Calculated properties

Crystal; Space group; System; measured; Functional; Remark; Result
VNbMo2O10; P4mm; -; -; GGA-PBE; -; "a 6.801 angstrom; density 4.002 g cm⁻³; average nearest-neighbor distance ⟨dNN⟩ 1.750 angstrom"
orthorhombic bismuth antimonate; Cmmm; -; BiSbO4 (C2/c): static permittivity 19.3 (powder, microwave dielectric measurement); GGA-PBE; -; εs 23.7
monoclinic GeSi3O8; C2; -1.2% biaxial strain in the (001) plane; -; rigid-ion Morse (force field); -; cell volume per atom 14.0 Å³ per atom
Si2CGe; P3m1; -1.5% biaxial strain in the (0001) plane; -; GGA-PBE; doubtful; E(ε) − E(0) 5.438 meV per atom
orthorhombic InGaAlAs3; Pmm2; -; -; GGA-PBEsol; -; CBM effective mass 0.03 m₀
tetragonal SnMgS2; P4/mmm; -; -; DFT-LDA; -; cell volume per atom 20.8 Å³ per atom
monoclinic BaSrPd4Bi4; C2/m; -; -; r²SCAN; doubtful: it includes the strain energy of another functional's geometry; enthalpy of formation -0.65 eV atom⁻¹
Zn2PI; P3m1; -; -; PBE+D3(BJ); -; enthalpy of formation -0.34 eV atom⁻¹
In3GaPSb3; Pmm2; -; -; MACE-MPA-0 (machine-learned potential); without LO-TO splitting; highest optical phonon frequency at Γ 278 cm⁻¹
zinc-blende scandium nitride; F-43m; -; ScN (Fm-3m): static permittivity 29.5 (film, spectroscopic ellipsometry); GGA-PBEsol; -; εs 13.2
orthorhombic In2GaAs3; Imm2; -; -; r²SCAN; doubtful: it includes the strain energy of another functional's geometry; enthalpy of formation -0.39 eV atom⁻¹
hexagonal silicon carbide; P6_3/mmc; -; -; GGA-PBE; doubtful; energy relative to the Pm phase -57.47 meV per atom
tetragonal HgMnTe2; P-4m2; -; -; DFT-LDA; -; maximum local spin moment 3.915 μB
trigonal PdAgCoIn; P3m1; -; -; GGA-PBE; -; cell volume per atom 16.6 Å³ per atom
MgCd2Zn3Se6; P31m; +1.2% uniaxial strain along [1-100]; -; PBE+U; -; computed band gap Eg 1.40 eV
trigonal RuRhCo2; P3m1; +1.5% biaxial strain in the (0001) plane; -; PW91; -; "N(E) within ~0.2 eV of EF 1.066 states/eV per atom; mean Fermi velocity ⟨vF⟩ 3.587 10⁵ m/s; spin polarization ratio near the Fermi energy -10.78 %; maximum local spin moment 1.694 μB"